[PBEsol] SnZn₅S₅Se [#6]: theoretical band gap = 1.11 eV
[MACE-MPA-0 (machine-learned potential)] MnFe6Al5 [Cmmm] (remark: without LO-TO splitting): highest zone-center phonon = 350 cm⁻¹
[HSEsol] C3H6N8 [P-1], at 0.5 GPa: theoretical band gap = 5.18 eV
[PET-MAD-S 1.6 (machine-learned potential)] IrTiZr [#74]: lowest optical phonon at the zone centre (negative if imaginary) = 76.16 cm⁻¹
[MACE-MPA-0 (machine-learned potential)] ZrVMoN3 [I4mm]: elastic constant C44 = 36.25 GPa, Poisson's ratio (Hill average) = 0.359, longitudinal speed of sound in a polycrystal = 7.168 km/s, transverse speed of sound in a polycrystal = 3.364 km/s, elastic Debye temperature = 510.4 K
[r2SCAN] PdPt₂Fe₃ [#123], spins 120° spiral: density of states within about 0.4 eV of the Fermi level = 1.018 states/eV per atom, largest spin moment on one atom = 3.259 μB, energy relative to the parallel start = 275.0 meV per Fe atom
[SevenNet-0 (machine-learned potential)] Ir₃Re [#194]: formation energy = -0.15 eV per atom
[r2SCAN] Au2SnSb [P4/mmm], +1.6% uniaxial strain along [110], other dimensions held: mean distance to the nearest neighbour = 2.848 Å, shortest distance from Sn to its first shell of neighbours = 2.848 Å, longest distance from Sn to its first shell of neighbours = 2.894 Å
[r2SCAN] CuPo [#216]: volume = 27.6 Å³ per atom
[HSE06] Cd₃PbSeTe₃ [#25], +1% biaxial strain in the (001) plane, other dimensions held: theoretical smallest direct gap = 2.179 eV, energy relative to the unstrained cell = 1.370 meV/atom, mean in-plane stress, positive in tension = 0.744 GPa
[r2SCAN] ThCr2Si2-type Pd₂BaAs₂, at 3 GPa: lattice constant a = 4.456 Å, lattice constant c = 10.35 Å, density = 8.084 g/cm³, mean distance to the nearest neighbour = 2.733 Å, shortest distance from Pd to another atom = 2.563 Å; vs measured: Pd2BaAs2 (high-temperature form, ThCr2Si2 type, I4/mmm) at ambient pressure: a = 4.486, c = 10.315 Å
[PBEsol] iron chromium sulfide [#227], +0.5% uniaxial strain along [001]: density = 4.184 g/cm³, mean distance to the nearest neighbour = 2.261 Å, shortest distance from Cr to its first shell of neighbours = 2.358 Å, longest distance from Cr to its first shell of neighbours = 2.362 Å, mean transverse strain = -0.154 %; vs measured: unstrained FeCr2S4 (daubréelite, Fd-3m): density = 3.81 g/cm³ (measured density, natural mineral)
[r²SCAN+D3(BJ)] demicheleite-(Br) (bismuth sulfide bromide), +1.2% biaxial strain in the (010) plane: longest distance from Bi to its first shell of neighbours = 3.028 Å, strain normal to the (010) plane = -0.556 %
[PBEsol] In3AlNP3 [P3m1]: elastic constant C44 = 28.88 GPa, Poisson's ratio (Hill average) = 0.313, Vickers hardness (empirical estimate) = 5.154 GPa, longitudinal speed of sound in a polycrystal = 5.208 km/s, transverse speed of sound in a polycrystal = 2.718 km/s, elastic Debye temperature = 325.6 K
[LDA] CH₇P₇O₄ [#7], at 4.5 GPa: theoretical smallest direct gap = 1.054 eV
[PET-OMat-S (machine-learned potential)] MnFe₃ [#10]: volume = 11.2 Å³ per atom
[rMS-RPBEl] 1T-niobium disulphide (remark: doubtful: it includes the strain energy of another functional's geometry): formation energy = -0.89 eV per atom; vs measured: NbS2 (phase not stated): formation enthalpy = -356 kJ/mol (298.15 K)
[PBEsol+U] TaNi₂ScO₆ [#146]: largest spin moment on one atom = 1.771 μB
[r2SCAN] zinc-blende cobalt mononitride: theoretical band gap = 0.00 eV
[LDA] In₅Pd₄Co [#123] (remark: doubtful: it includes the strain energy of another functional's geometry): formation energy = -0.41 eV per atom
[rSCAN] wurtzite CdS [P63mc], +1% uniaxial strain along [1-100]: hole mass (harmonic mean over directions) = 0.399 m_e; vs measured: unstrained CdS (P63mc): hole mass = 0.8 m_e (300 K)
[r2SCAN] SnBeGe₂P₄ [#82]: formation energy = 0.03 eV per atom
[BLYP+D3] ZnLiNaS₂ [#156]: theoretical band gap = 2.03 eV; vs measured: ZnLiNaS2 (alloy, P-3m1): band gap = 3.41 eV (UV-Vis transmission)
[PBEsol] AlCuMg₂S₄ [#121]: elastic Debye temperature = 360.7 K
[HSE06] TlICl₆ [#166]: theoretical band gap = 2.68 eV
[PET-MAD-S 1.6 (machine-learned potential)] Zr2WTi2C5 [R3m], R3m order with 12% unlike pairs: bulk modulus = 240 GPa
[r²SCAN+D3(BJ)] C₂H₁₂Ga₂N₂ [#14]: formation energy = -0.12 eV per atom
[PBEsol] alpha-iron(III) oxide, +1.12% shear strain between [11-20] and [0001] (remark: doubtful): energy relative to the unstrained cell = 0.301 meV/atom, shear stress = 1.350 GPa
[r2SCAN] InTlB₂O₆ [#148], -2% biaxial strain in the (11-20) plane: volume = 10.8 Å³ per atom
[PBEsol] Co₃NiB₂ [#42]: volume = 8.4 Å³ per atom
[r2SCAN] Ni₂Rh₄WTa [#1]: formation energy = -0.36 eV per atom
[r2SCAN] Mg3Y2Co2 [C2/m], +4.5% biaxial strain in the (010) plane, other dimensions held: density of states within about 0.2 eV of the Fermi level = 0.721 states/eV per atom, energy relative to the unstrained cell = 27.73 meV/atom, mean in-plane stress, positive in tension = 4.358 GPa